DFT results

r2SCAN run on intermetallic SrPtIn4 [Cmcm, no. 63] finished: ΔHf = -0.6 eV atom⁻¹
r2SCAN+rVV10 run on NaBiO3 (sodium bismuth oxide) [Pnma, no. 62] finished: magnetization M = 0.0 μB per atom
HSE06 run on Ga4TiO8 [C2/m] finished: computed min. direct gap = 4.32 eV, density = 5.21 g cm⁻³, decomposition energy (negative if stable) = 2 meV/atom
r2SCAN run on TmPd2Si (thulium palladium silicide) [Pnma, no. 62] finished: width of the photon-energy interval showing hyperbolic behaviour = 0.00 eV, C*ab = 5, CIE 1976 lightness (L*) = 77, a* = 0.00, yellowness (b*) = 5, lowest of the three principal plasma energies = 2.12 eV
r2SCAN+rVV10 run on Li2Ga2GeS6 [Fdd2, no. 43] finished: indirect exciton binding energy including ionic screening = 0.2337 eV, Eb (lowest exciton, electronic + ionic screening) = 0.2337 eV, ground-state exciton radius with lattice screening = 4.2 Å, phonon energy at which the cumulative ionic screening reaches 90% of its total = 53 meV, ionic-screening reduction in Eb relative to its value with electronic screening only (lowest exciton, direct or indirect) = 37 %
r2SCAN+rVV10 run on Hf3CS3 [P21/m, no. 11] finished: ΔHf = -1.6 eV atom⁻¹
r2SCAN+U run on MnSb2O6 (01-11) surface [P321, no. 150] (remark: may be polar) finished: surface energy γ = 1.2 J/m2
HSE06 run on Sr5Mo2N7 (strontium molybdenum nitride) [P-1, no. 2] finished: V/N = 18 Å^3/atom [lab value: volume = 17.53 Å³/atom (diffraction)]
r2SCAN run on intermetallic CoNi6Al [P4/mmm, no. 123] finished: magnetization M = 0.7 μB per atom
r2SCAN run on ThAsSe [P4/nmm] finished: V/N = 24 Å^3/atom
Boltzmann equation in r2SCAN+rVV10 run on TiGeTe4 [Cmc21, no. 36] (remark: relaxed again to a volume 11% larger than its try's) finished: off-diagonal share of the lattice thermal conductivity at 300 K from r2SCAN Boltzmann transport = 1.86 %, max/min LTC anisotropy at 300 K (DFT-r2SCAN + BTE) = 7.32, lattice thermal conductivity along the least conductive direction at 300 K (BTE, r2SCAN) = 0.86 W/m·K, r2SCAN BTE mode-averaged phonon linewidth normalized by frequency at 300 K = 1.42 %, orientation-averaged phonon thermal conductivity at 300 K from r²SCAN Boltzmann transport calculations = 3.11 W/m·K
r2SCAN+rVV10 run on AuCu3-type ThSn3 finished: width of the photon-energy interval showing hyperbolic behaviour = 0.00 eV, C*ab = 2, CIE 1976 lightness (L*) = 85, a* = -1, yellowness (b*) = 2, lowest of the three principal plasma energies = 7.44 eV
r2SCAN with independent particles and HSE06's gap, at long wavelengths run on MgMnTe2 (magnesium manganese telluride) [P-4m2, no. 115], gap: HSE06, wavelength: 589, thickness: 200 finished: zero-frequency IPA refractive index n(0) = 2.35, Δn(ω→0) in the IPA = 0.026
r2SCAN run on intermetallic BaPdGa6 (101) surface [P4/mmm, no. 123] finished: vacuum work function = 3.0 eV
Boltzmann equation in r2SCAN run on PdGeF6 [R-3, no. 148] finished: off-diagonal share of the lattice thermal conductivity at 300 K from r2SCAN Boltzmann transport = 3.37 %, r2SCAN BTE mode-averaged phonon linewidth normalized by frequency at 300 K = 2.35 %
HSE06 with spin-orbit coupling run on ZnInAsSe [Pmn21, no. 31], plane: (1 0 0), donors: 5, acceptors: 5, bias: 0.3, permittivity: 19.1 finished: computed Eg^dir − Eg = 0.00 eV, n-side electron DOS mass = 0.11 m_0